When a Sb atom occupying a Nb lattice site (next to 3 C and 3 N) in CMoN2Nb2 (P3m1, #156) (substituted fraction x = 1/8) is calculated with DFT-r2SCAN, the energy of substitution is 5.35 eV. When a neutral Pd-on-Si antisite defect in BaGePdSi2 (I4mm, #107) (calculated in a cell of 45 atoms) is calculated with r2SCAN-L, the D(E) averaged from about 0.4 eV below to about 0.4 eV above EF is 0.359 states/eV per atom. When Sb2SnSe5 (P1) is calculated with MS-B86bl, the computed band gap Eg is 1.70 eV. In the lab, undoped MgTa2O6 (P42/mnm) shows a band gap of 4.28 eV (absorption edge in optical transmission). We ran DFT-HSE06 on a Re atom occupying a Ta lattice site in trirutile-type magnesium ditantalate (substituted fraction x = 1/8) (remark: doubtful) and found that its computed widest band gap in the vicinity of the Fermi level is 1.369 eV.